Simulation summary

Calculations on MgZnSSe in P3m1 with DFT-LDA (remark: without LO-TO splitting) yield a highest optical phonon frequency at Γ of 360 1/cm. With GGA-PBEsol, we obtain for pyrite-type HAlO₂ a ρ of 3.683 g/cm^3, an average distance from each atom to its closest neighbor of 1.380 angstrom, a cell length a of 4.765 angstrom and an average Al-site bond length (6 nearest neighbors) of 1.954 angstrom. Measurements on HAlO2 (diaspore, Pnma) find a density of 3.4 g/cm³ (specific gravity). With MACE-MPA-0 (machine-learned potential), we obtain for CuIn₂SnO₆ in P6̄m2 (remark: without LO-TO splitting) a highest optical phonon frequency at Γ of 590 1/cm. With GGA-PBEsol, we obtain for PtPdAuCd in P2/m a formation energy from the elements of -0.19 eV/atom. Calculations on M'-yttrium tantalate with GGA-PBE yield a cell length a of 5.145 angstrom, a b-axis length of 5.536 angstrom, a length of lattice vector c of 5.333 angstrom, a ρ of 7.347 g/cm^3, an average distance from each atom to its closest neighbor of 1.987 angstrom and a lattice angle β of the conventional cell of 96.45 °. In experiments on it, a = 5.108 Å (powder XRD, on the paper's own axes). In experiments on YTaO4 (M' monoclinic, P2/c), the density is 7.55 g/cm³ (lightly doped phosphor). With r²SCAN, we obtain for Cd₃B₂Si₃C₂ in P6̄m2 (remark: doubtful: it includes the strain energy of another functional's geometry) a formation energy from the elements of 0.75 eV/atom. Calculations on Cd₂SSe in P3m1 with PBE+D3(BJ) yield a calculated smallest valence-to-conduction band gap at the same k-point of 0.971 eV. Calculations on RuGe in Pm3̄m with PET-OMat-S (machine-learned potential) (remark: without LO-TO splitting) yield a highest optical phonon frequency at Γ of 157 1/cm. Calculations on GeSi₇C₈ in P3m1 (uniaxially strained by -1% along [0001]) with rVV10 yield a directionally averaged hole effective mass (harmonic mean) of 0.646 m₀, a total energy per atom referenced to zero strain of 1.726 meV per atom and a σ_uniaxial (tensile > 0) of -5.135 GPa. With GGA-PBEsol, we obtain for wurtzite AlN in P63mc (on the lattice of GaN) (remark: without LO-TO splitting) a highest optical phonon frequency at Γ of 651 1/cm. Experimentally, AlN (F-43m) has a highest zone-centre phonon of 646 cm⁻¹ (film, infrared spectroscopic ellipsometry). With GGA-PBEsol, we obtain for BaMn₂Bi₂ in I4/mmm (remark: not the ground state) a net magnetization of 1.56 μB per atom. Calculations on LuTaO4 in P-4m2 with GGA-PBEsol yield a cell length a of 3.528 angstrom, a ρ of 10.72 g/cm^3, an average distance from each atom to its closest neighbor of 2.067 angstrom, a shortest O–neighbor distance in the first coordination shell of 2.011 angstrom and a longest O bond length in the first coordination shell of 2.537 angstrom. When LuTaO4 (phase not stated) is measured, the density is 9.75 g/cm³. Calculations on IrTe2 in P-3m1 with r2SCAN+rVV10 yield an electronic DOS g(EF) of 0.636 states/eV per atom and an average electron speed at the Fermi level of 5.396 10⁵ m/s. With r²SCAN, we obtain for ScGaAl₂P₄ in P4/mmm ((001) biaxial strain, ε = +1%) an atomic volume of 17.3 Å³/atom. With PET-OMat-S (machine-learned potential), we obtain for W₂MoSi₆ in C2/m (uniaxially strained by +1.5% along [100]) a total energy per atom referenced to zero strain of 3.881 meV per atom and a σ_uniaxial (tensile > 0) of 6.008 GPa. Calculations on Ni₄AgCuSn₂ in P4/mmm (+1% [100] uniaxial strain, lateral dimensions fixed) with GGA-PBEsol yield an electronic density of states near the Fermi level (within about 0.2 eV) of 0.572 states/eV per atom, a total energy per atom referenced to zero strain of 0.979 meV per atom and a σ_uniaxial (tensile > 0) of 2.420 GPa. Calculations on Hf2ZrTiO8 in P-4m2 (+2.4% biaxial strain in the (001) plane, other dimensions held) with PET-OMAD-S (machine-learned potential) yield a total energy per atom referenced to zero strain of 20.04 meV per atom and a mean biaxial stress (tension positive) of 9.514 GPa. Calculations on LaTaO4 in P-4m2 with GGA-PBE yield a formation energy from the elements of -2.87 eV/atom. With PBE+D3(BJ), we obtain for VZrS₂Se₂ in P3̄m1 ((0001) biaxial strain, ε = +1.5%) a cell length a of 3.543 angstrom, a length of lattice vector c of 11.29 angstrom, a ρ of 4.928 g/cm^3, an average distance from each atom to its closest neighbor of 2.539 angstrom, a shortest V–neighbor distance in the first coordination shell of 2.422 angstrom and a longest V bond length in the first coordination shell of 2.422 angstrom. With PET-MAD-S 1.6 (machine-learned potential), we obtain for Ba₃HfSn₂O₉ in P4/mmm (uniaxially strained by +0.5% along [110]) an atomic volume of 14.3 Å³/atom. Calculations on TaW2Mo2C5 in P3m1 (P3m1 order with 7% unlike pairs) with GGA-PBEsol yield a formation energy from the elements of -0.24 eV/atom. With r²SCAN, we obtain for Ag₃NiO₃ in P4₂/mnm a net magnetization of 0.00 μB per atom. Calculations on Au₁₀InBi in C2 (-1.5% biaxial (100) strain at constant perpendicular cell length) with GGA-PBEsol yield an average distance from each atom to its closest neighbor of 2.848 angstrom, a shortest In–neighbor distance in the first coordination shell of 2.852 angstrom and a longest In bond length in the first coordination shell of 2.958 angstrom. Calculations on Ti₂W₃ in C2/m with EAM (force field) yield an atomic volume of 16.7 Å³/atom.